First-principles data

[HSE] caesium cadmium bromide (space group Imma): calculated band-gap energy = 1.96 eV [measured: CsCdBr3 (P63/mmc): optical gap 4.1 eV (experimental value quoted from earlier work)]
[r2SCAN+D4] LuSBr (space group Pmmn): calculated band-gap energy = 3.19 eV
[GGA-PBE] Zr3Co5Al3 (space group P3m1): calculated band-gap energy = 0.00 eV
[r²SCAN] Sr(N3)2 (space group I41/amd): calculated band-gap energy = 4.09 eV
[HSE] LiBO2 (space group Pmc21): calculated band-gap energy = 8.46 eV [measured: LiBO2 (P21/c): optical gap 7.56 eV (vacuum-UV transmission cutoff)]
[HSE] AuCOCl (space group Cmcm): calculated band-gap energy = 3.25 eV
[HSE] BaSnS3 (space group Pnma): calculated band-gap energy = 1.69 eV
[GGA-PBE] Na2NiCl6 (space group Fm-3m): calculated band-gap energy = 0.37 eV
[HSE] tetragonal CsAgCl2: calculated band-gap energy = 3.79 eV [measured: CsAgCl2 (Cmcm): optical gap 4.38 eV (powder, indirect, microcrystals grown with NaCl additive (Na/Ag = 0.5), Tauc plot)]
[r2SCANh] PbLaO2Cl (space group P4/nmm): calculated band-gap energy = 3.47 eV
[DD-r2SCANH with spin-orbit coupling] orthorhombic barium orthosilicate (space group Pnma): calculated band-gap energy = 7.96 eV
[HSE] Tl3ZnBr5 (space group Pnma): calculated band-gap energy = 4.09 eV
[r²SCAN] BaZn5 (space group Cmcm), no spin: calculated band-gap energy = 0.00 eV
[HSE] Hg3Te2Cl2 (space group I213): calculated band-gap energy = 2.78 eV [measured: band gap 2.63 eV (295 K, absorption edge)]
[HSE] AgMn2FeSe4 (space group P-42m): calculated band-gap energy = 1.77 eV
[r²SCAN] TaCoOsGe (space group F-43m): calculated band-gap energy = 0.17 eV
[r2SCAN+U] Sr3CoFeO7 (space group I4mm): calculated band-gap energy = 0.00 eV
[HSE] LiBeBO3 (space group P-1): calculated band-gap energy = 8.15 eV
[GGA-PBE] AgF4 (space group I41md): calculated band-gap energy = 0.00 eV
[r2SCAN+U+rVV10] α-tellurium dioxide: calculated band-gap energy = 3.43 eV [measured: optical gap 3.75 eV (α)]
[HSE] Cs3P7 (space group R3c): calculated band-gap energy = 2.97 eV
[HSE] CsLuHf2O6 (space group P-1): calculated band-gap energy = 6.30 eV
[r²SCAN] Li2MgZnAs2 (space group I-42d): calculated band-gap energy = 1.58 eV
[HSE] Ra2BiInO5 (space group Cc): calculated band-gap energy = 1.55 eV